Calculated properties

Pd3In4 (space group I4/mmm, No. 139) / DFT (LDA) / V/N 18 Å3/atom
In2GaAlO6 (space group P-6m2, No. 187), uniaxial [0001] strain of +0.8% / DFT-PBE / low-frequency dielectric constant 12
BaB2ZrO6 (space group R-3, No. 148) / optB88-vdW / hole conductivity effective mass (directional harmonic mean) 3.008 m_e
AsMn2SbO6 (space group R3m, No. 160), -3% (0001) biaxial strain / PET-OMat-S (machine-learned potential) / V/N 13 Å3/atom
Zr5WN6 (space group C2/m, No. 12) / MACE-MPA-0 (machine-learned potential) (remark: without LO-TO splitting) / highest phonon wavenumber at q = 0 (without LO–TO splitting) 467 1/cm
Mg2Cd3HgTe6 (space group Cm, No. 8) / DFT-PBE / V/N 36 Å3/atom
Cd2Bi2Te5 (space group P-3m1), +1.5% uniaxial strain along [1-100] / rev-vdW-DF2 / E_strained − E_unstrained 0.688 meV per atom / uniaxial stress σ (positive in tension) 0.452 GPa
GeSiO4 (space group Cmmm), +1.5% biaxial strain in the (001) plane / revPBE+D3(BJ) (remark: without LO-TO splitting) / highest phonon wavenumber at q = 0 (without LO–TO splitting) 852 1/cm
WMoSe4 (space group P-3m1) / rev-vdW-DF2 / V/N 21 Å3/atom
indium monosulfide (space group P63/mmc, No. 194), P = 2 GPa / PBE+D3(BJ) / single-crystal elastic constant C33 69.67 GPa / single-crystal elastic constant C44 14.63 GPa
InAl2P3 (space group P3m1, No. 156) / B3PW91 / calculated lowest direct bandgap 3.156 eV
TaNb2W3C5 (space group Cm, No. 8), +1% (010) biaxial strain / DFT-PBE / density of states within about 0.4 eV of the Fermi energy 0.400 states/eV per atom
ordered Si0.5Ge0.5 (space group P63mc, No. 186), -4.5% (0001) biaxial strain / DFT-PBEsol / V/N 20 Å3/atom
ordered AlP0.4As0.6 (space group R3m, No. 160) / GFN1-xTB (tight binding) / single-crystal elastic constant C44 26.92 GPa
manganese(II) telluride (space group P63/mmc, No. 194), P = 2 GPa / vdW-DF / calculated E_gap 0.0 eV [observed: MnTe (P63/mmc) at ambient pressure: band gap 1.27 eV]
ordered Sn0.5Si0.5O2 (space group Fmmm, No. 69) / DFT-PBE (remark: doubtful) / hole conductivity effective mass (directional harmonic mean) 1.570 m_e
CdCu3O4 (space group Pm), at 10 GPa / DFT-PBEsol / V/N 11 Å3/atom
Ag (space group Fm-3m) / GFN1-xTB (tight binding) / V/N 19 Å3/atom [observed: volume 16.87 Å³/atom (diffraction)]
Cd2SSe (space group P3m1), +1% uniaxial strain along [0001] / PBE+D3(BJ) / V/N 27 Å3/atom
Y6InAlN8 (space group C2/m, No. 12) / DFT-PBEsol (remark: doubtful) / electron band mass 0.29 m_e
Hf2ZrS5Se (space group P3m1, No. 156) / PET-MAD-S 1.6 (machine-learned potential) (remark: doubtful: it includes the strain energy of another functional's geometry) / enthalpy of formation -1.8 eV per atom
CrSO4F (space group C2/c, No. 15) / PBE+U / highest spin moment of any atom 2.900 Bohr magnetons
tetragonal CaTiO3 (space group I4/mcm), +2.4% biaxial strain in the (001) plane, other dimensions held / DFT-r2SCAN / E_strained − E_unstrained 14.80 meV per atom / mean in-plane stress (negative in compression) 8.778 GPa
CoNi2Cu2 (space group R3m, No. 160) / SevenNet-l3i5 (machine-learned potential) / Voigt–Reuss–Hill shear modulus 64.14 GPa / Hill-averaged Young's modulus 174.1 GPa / single-crystal elastic constant C11 322.6 GPa / single-crystal elastic constant C12 165.0 GPa / single-crystal elastic constant C13 136.3 GPa / single-crystal elastic constant C33 311.1 GPa
BaMnPAs (space group I4/mmm, No. 139), P = 1 GPa / DFT-PBEsol / lattice parameter a 3.892 Å / cell parameter along the c axis 22.99 Å / D_calc 5.686 g cm⁻³ / average nearest-neighbor distance ⟨dNN⟩ 2.674 Å / minimum first-shell distance around Mn 2.324 Å / d_max from Mn to its first coordination shell 2.324 Å
HfW3S4O4 (space group Cmmm), +1.5% biaxial strain in the (001) plane / optB88-vdW / density of states within about 0.4 eV of the Fermi energy 0.399 states/eV per atom
ordered PbS0.5Se0.5 (space group C2/m, No. 12) / DFT-r2SCAN / θD^el 215.6 K
ordered Ga0.5Al1.5O3 (space group R-3, No. 148), uniaxial [11-20] strain of +2% / DFT-PBEsol / electron band mass 0.34 m_e
InAlPSb (space group R3m), -1% uniaxial strain along [11-20] / PBE0 / calculated lowest direct bandgap 1.206 eV
NiZnGa2 (space group P-3m1, No. 164), P = 6 GPa / DFT-r2SCAN / N(EF) 0.446 states/eV per atom / avg. Fermi velocity vF 8.780 10⁵ m/s
CrMn2GaN (space group P4/mmm, No. 123) / DFT (LDA) / magnetic moment per atom 0.4 μB per atom
Ni3Pd (space group Fm-3m), at 5 GPa / DFT-PBE / V/N 12 Å3/atom